Simulation summary

Q: What does PBE+D3(BJ) give for rhombohedral BiSbTe2Se in R3m (remark: doubtful: the gap is so narrow that the bands may be inverted)?
A: The reciprocal of the direction-averaged inverse hole effective mass is 0.076 m_e.

Task: estimate the DFT-PBE result for clinoenstatite-type MgGeO3 (001) (10.3 Å film).
Answer: γ_surf 1.16 J/m2

Q: What does DFT-PBE give for a neutral Sc-on-Al antisite in MgSc4CdAl2 in R-3m (32-atom cell, from the pure elements) (remark: doubtful: it includes the strain energy of another functional's geometry)?
A: The formation enthalpy is 2.26 eV.

Q: What does MACE-MPA-0 (machine-learned potential) give for germanium substituting for aluminum in rhombohedral Be2Ir4GaAl in R-3m (1 in 4)?
A: The energy of substitution is 1.38 eV.

Task: estimate the PBE0@PBE result for monoclinic In3Al2PAs4 in Cm.
Answer: computed band-gap energy 1.75 eV

Q: What does DFT-r2SCAN give for trigonal Ge2SiC (11-20) in P3m1 (7.0 Å film)?
A: The ionization energy is 4.67 eV.

Task: estimate the DFT-PBE result for the (110) surface of FeNi3ZnAl3 in P4mm (4.1 Å film).
Answer: DOS near EF (about ±0.2 eV) 0.624 states/eV per atom, near-EF spin polarization -8.15 % and largest local magnetic moment (spin contribution) 2.250 Bohr magnetons

Task: estimate the DFT-PBEsol result for LaGaO3 in I4/mcm.
Answer: E_f -2.81 eV/atom

Q: What does DFT (LDA) give for orthorhombic MoP2 in Cmc2_1?
A: The DOS near EF (about ±0.4 eV) is 0.179 states/eV per atom.

Experiment gives NdN (Fm-3m) an ordered moment of 2.69 μB (for Nd, by neutron diffraction, on a powder).
Task: estimate the DFT (LDA) result for NdN in Fm-3m.
Answer: largest local magnetic moment (spin contribution) 2.981 Bohr magnetons

Q: What does PET-OMAD-S (machine-learned potential) give for germanium substituting for zirconium in rutile-type ZrO2 in P4_2/mnm (1 in 8)?
A: The energy of substitution is 5.83 eV.

Q: What does SCAN give for the (0001) surface of Li3Bi in P63/mmc (8.5 Å film)?
A: The conduction band minimum below the vacuum level is 1.94 eV.

Task: estimate the DFT (LDA) result for a sheet of chloromagnesite (MgCl2) (2 layers).
Answer: cleaving energy 0.17 J/m2

Task: estimate the SevenNet-0 (machine-learned potential) result for trigonal Pd3PtTe4 in P-3m1.
Answer: elastic constant C11 95.29 GPa, elastic constant C12 98.61 GPa, elastic constant C13 85.14 GPa, elastic constant C33 106.1 GPa and elastic constant C44 7.01 GPa

Task: estimate the HSE06@PBE result for orthorhombic ordered Ge0.5Si0.5O2 (100) in Cmmm (9.2 Å film).
Answer: computed smallest direct gap 4.234 eV

Q: What does DFT-PBEsol give for monoclinic ordered Ge0.8Si0.2 (001) in C2/m (8.5 Å film, hydrogen-capped)?
A: The nucleus-to-nucleus film thickness excluding hydrogen atoms is 7.128 Å and the d_min (non-H atoms only) is 2.360 Å.

Task: estimate the vdW-DF-cx result for the (010) surface of TaVO5 in P21/m (5.6 Å film) (remark: doubtful: it includes the strain energy of another functional's geometry).
Answer: γ_surf 0.74 J/m2

Q: What does DFT-PBE give for nitrogen substituting for oxygen (site 3 of 3) in orthorhombic SiO2 in Ima2 (6.25% N)?
A: The total spin moment ms of the cell is 1 Bohr magnetons and the largest local magnetic moment (spin contribution) is 0.533 Bohr magnetons.

Task: estimate the DFT-PBEsol result for tetragonal Zn4SeSTe2 in P-42m.
Answer: D_calc 5.377 g/cm^3, mean distance to the closest neighbouring atom 2.443 Å, average distance from Se to its 4 nearest neighbors 2.475 Å and average distance from S to its 4 nearest neighbors 2.377 Å

Task: estimate the DFT-r2SCAN result for orthorhombic Sr4MgZnN4 (100) in Cmmm (5.4 Å film).
Answer: mean distance to the closest neighbouring atom 2.160 Å, extent of the slab's atomic coordinates along the surface normal 3.080 Å and shortest interatomic distance 1.844 Å

When CdS (P63mc) is measured, the electron affinity is 4.8 eV (single crystal, photoemission).
Q: What does DFT-PBEsol give for hexagonal CdS (11-20) (8.4 Å film)?
A: The conduction band minimum below the vacuum level is 4.37 eV.

Task: estimate the PBE+D4 result for a neutral vacant aluminum site (site 3 of 3) in rhombohedral ordered In0.5Al1.5O3 in R3 (40-atom cell).
Answer: computed largest spacing between adjacent energy levels near the Fermi level 3.623 eV and computed energy gap between occupied and unoccupied states 0.000 eV

Q: What does HSEsol give for a sheet of Sc3Sb5Te12 (remark: doubtful)?
A: The conduction band minimum below the vacuum level is 4.39 eV.

Q: What does PET-OMAD-S (machine-learned potential) give for rhombohedral MgS2 (11-20) in R-3m (15.9 Å film)?
A: The γ_surf is 0.65 J/m2.